Calculations on Fe2Pd3Cu (P4/mmm, #123) with r²SCAN yield a formation energy of -0.13 eV/atom.

With r²SCAN, we obtain for ScHfIrAg (F-43m, #216) a resistivity at 300 K of 46.0 μΩ cm.

With HSE06, we obtain for MgZnO2 (Cmmm, #65) (+0.75% (001) biaxial strain) a calculated smallest direct gap of 3.795 eV. In the lab, MgZnO2 (alloy, P63mc) shows a band gap of 4.5 eV (film).

With PBEsol+SOC, we obtain for MgTiAuZn (F-43m, #216) (lattice fixed to that of MgZrAuZn) a lowest optical phonon at the zone centre (negative if imaginary) of 79.44 cm⁻¹.